{"formula": "orthorhombic WIrO₄(100)", "sg": "Cmmm, No. 65", "case": "film thickness 9.8 Å", "xc": "DFT-PBE", "remark": "doubtful: it includes the strain energy of another functional's geometry", "surface energy [J/m²]": 1.74}
{"formula": "MoB", "sg": "I41/amd", "experiment": "formation enthalpy = -103.9 kJ/mol (powder, 298 K)", "xc": "SevenNet-0 (machine-learned potential)", "energy of formation [eV per atom]": -0.60}